First-principles data

With DFT (PBEsol), we obtain for the (11-20) surface of TiNbCN in P3m1 (4.4 Å film) an avg. NN distance r_NN of 2.026 Å, a film thickness (nucleus to nucleus) of 2.781 Å and a minimum interatomic distance of 1.948 Å.

With r2SCAN meta-GGA, we obtain for the NbAsP(100) surface in C2/m (16.1 Å thick) (remark: doubtful: it includes the strain energy of another functional's geometry) a γ_surf of 1.61 J m-2.

With GW (G0W0 from PBE), we obtain for SnSiO4 in C2 a calculated bandgap energy of 4.89 eV.

With DFT-LDA, we obtain for a neutral H interstitial in HfZr3CN3 in R3m (32-atom cell) a DOS near E_F (about ±0.4 eV) of 0.297 states/eV per atom.

With MACE-MPA-0 (machine-learned potential), we obtain for BiSnSbSe₄ in R3m (remark: doubtful: it includes the strain energy of another functional's geometry) a formation energy of -0.36 eV per atom.

With BKS (force field), we obtain for alpha-quartz SiO₂ a cell volume per atom of 12.7 Å3/atom. Measurements on it find a volume of 12.54 Å³/atom (diffraction).

With HSE06@PBE, we obtain for the Ca₂SbCl(112̄0) surface in P3m1 (4.6 Å thick) an EA of 2.45 eV.

Calculations on an isolated sheet of BiSbSe₃ with DFT (PBEsol) yield a calculated bandgap energy of 0.58 eV.

With DFT-LDA, we obtain for indium aluminum oxide (InAlO₃) in Cm (remark: doubtful) a directionally averaged hole effective mass (harmonic mean) of 3.191 m_0.

With SevenNet-0 (machine-learned potential), we obtain for a neutral La vacancy in delafossite LaCuO2 in R-3m (32-atom cell, from the pure elements) an E_f of 10.38 eV.

With DFT (PBEsol), we obtain for P substituting for Si in 2H-SiC in P63mc (under -0.75% of biaxial strain in the (0001) plane, 1 in 18) (remark: doubtful: the moment doesn't fit the electron count, so bands are partly filled on this k-mesh) a total spin moment per cell of 0.608 Bohr magnetons and a max. atomic spin moment m_s of 0.023 Bohr magnetons.

With DFT (PBEsol), we obtain for the (10-10) surface of hcp Ir in P63/mmc (7.1 Å film) a DOS near E_F (about ±0.2 eV) of 1.313 states/eV per atom.

With DFT (PBE), we obtain for Li on the Pd site in gadolinium palladium phosphide (GdPd₂P₂) in I4/mmm (substitution level 1/10) a substitutional energy of -0.32 eV.

Calculations on neutral Sn on the Ti site in barium titanium tin oxide (Ba₂TiSnO₆) in Amm2 (40-atom supercell, elemental reference states) with DFT-LDA (remark: doubtful: it includes the strain energy of another functional's geometry) yield an E_f of 4.52 eV.

Calculations on a neutral Se-on-Te antisite in Mo2Se3Te in P3m1 (under -1.5% of biaxial strain in the (0001) plane, 24-atom cell, from the pure elements) with r²SCAN+D3(BJ)+SOC (remark: doubtful: it includes the strain energy of another functional's geometry) yield an E_f of -1.02 eV.

With DFT (PBE), we obtain for the (112̄0) face of magnesium cadmium zinc oxide (MgCdZnO₃) in P3m1 (9.4 Å thick) an EA of 4.26 eV.

With PBEsol+D3(BJ), we obtain for an isolated sheet of BiSb₃Te₂Se₄ a calculated bandgap energy of 0.51 eV.

Calculations on a neutral missing Te atom (site 2 of 2) in Mo₂SSeTe₂ in P3m1 (24-atom supercell, elemental reference states) with MACE-MPA-0+D3(BJ) (machine-learned potential) yield an E_f of 2.11 eV.

Calculations on Sc on the Al site in 3C-AlN (substitution level 1/27) with DFT (PBE) yield a substitutional energy of 0.26 eV.

Calculations on a neutral missing O atom (4-fold site) in post-perovskite IrCaO₃ (30-atom supercell, elemental reference states) with SevenNet-0 (machine-learned potential) yield an E_f of 3.13 eV.

Calculations on the (11-20) surface of NbSiC2 in P63mc (6.4 Å film) with DFT (PBEsol) yield an EA of 3.70 eV.

Calculations on the (010) face of silver bismuth sulfide (AgBiS) in Pnma (6.6 Å thick) with DFT (PBE) yield an EA of 4.30 eV.

Calculations on the m-ZrO₂(001) surface (8.0 Å thick) with HSE06@PBE yield an ionization potential (IP) of 8.36 eV.

Calculations on F substituting for O (next to 1 Sc and 2 Ta) in ScTaO4 in I-4m2 (25% F) with DFT (PBEsol) (remark: doubtful) yield a total spin moment per cell of 0.293 Bohr magnetons and a max. atomic spin moment m_s of 0.196 Bohr magnetons.